[r²SCAN] cubic LiYPdGe (F-43m): atomic volume = 17.1 A^3/atom
[r2SCAN+rVV10] tetragonal Mg2AuCu (P4/mmm): atomic volume = 16.2 A^3/atom
[rev-vdW-DF2] Zr4CN2 (I-4m2): atomic volume = 14.1 A^3/atom
[MACE-MPA-0 (machine-learned potential)] ReCoB2 (Amm2): atomic volume = 9.0 A^3/atom
[HSE06] orthorhombic PdInSn (Cmmm): atomic volume = 21.5 A^3/atom
[HSE06] cubic In2MnZnF6 (Fm-3m): atomic volume = 14.9 A^3/atom
[vdW-DF-C09] cubic NbVW2 (Fm-3m): atomic volume = 15.5 A^3/atom
[HSE06] tetragonal NaAlHfO4 (I-4): atomic volume = 16.4 A^3/atom
[r²SCAN] tetragonal Ca2MoInN (P4/mmm): atomic volume = 20.3 A^3/atom
[PET-OMat-S (machine-learned potential)] rhombohedral Li3AuCl4 (R3m): atomic volume = 22.3 A^3/atom
[mBEEF] tetragonal Hf8Ir2AgAu (I4/mmm): atomic volume = 19.0 A^3/atom
[r2SCAN+D3(BJ)] InS3 (P1): atomic volume = 25.1 A^3/atom
[r²SCAN] rhombohedral InGa3Al3Sb7 (R3m): atomic volume = 30.0 A^3/atom
[HSE06] cubic CmNi2 (Fd-3m): atomic volume = 15.4 A^3/atom
[r²SCAN] monoclinic NbNi3Al4 (Pm): atomic volume = 13.3 A^3/atom
[PBEsol] orthorhombic La3TaO7 (C2221): atomic volume = 14.9 A^3/atom
[PBEsol] monoclinic In3GaSbPAs2 (Cm): atomic volume = 27.5 A^3/atom
[HSE06] trigonal ZnO (P3m1), (0001) biaxial strain, ε = -2.4%: atomic volume = 11.6 A^3/atom; vs measured: unstrained ZnO (P63mc): volume 11.80 Å³/atom (diffraction)
[HSE06] 211 MAX phase V2AlC, (10-10) biaxial strain, ε = -0.5%: atomic volume = 11.5 A^3/atom
[MS0] La2PTe (P4/mmm): atomic volume = 30.6 A^3/atom
[vdW-DF2] tetragonal B2NP (P-4m2), (110) biaxial strain, ε = +1.2%: atomic volume = 9.2 A^3/atom
[LDA] tetragonal FePt (P4/nmm): atomic volume = 13.0 A^3/atom; vs measured: FePt (P4/mmm): volume 13.80 Å³/atom (diffraction)
[r²SCAN] hexagonal LaCu2In3 (P6/mmm): atomic volume = 21.4 A^3/atom
[LDA] cubic MgRuIrGe (F-43m): atomic volume = 13.4 A^3/atom
[HSE06] orthorhombic Mo3Cr (Immm): atomic volume = 14.4 A^3/atom
[PBEsol] orthorhombic Ag2S (Cmcm): atomic volume = 19.4 A^3/atom; vs measured: Ag2S (P21/c): volume 17.97 Å³/atom (diffraction)
[PBEsol] cubic IrPdCuGa (F-43m), (001) biaxial strain, ε = -1%: atomic volume = 13.2 A^3/atom
[HISS] rhombohedral VMoF6 (R-3), uniaxially strained by +0.75% along [11-20]: atomic volume = 14.3 A^3/atom
[PBEsol] monoclinic Sr2AsBr (C2/m): atomic volume = 31.9 A^3/atom
[MACE-MPA-0 (machine-learned potential)] hexagonal AgIn2 (P63/mmc): atomic volume = 23.4 A^3/atom; vs measured: AgIn2 (I4/mcm): volume 22.17 Å³/atom (diffraction)
[LDA] Ga3AlPAs3 (Pmm2), +0.75% uniaxial strain along [010]: atomic volume = 21.8 A^3/atom
[r²SCAN] hexagonal Li6AsP (P-6m2): atomic volume = 15.2 A^3/atom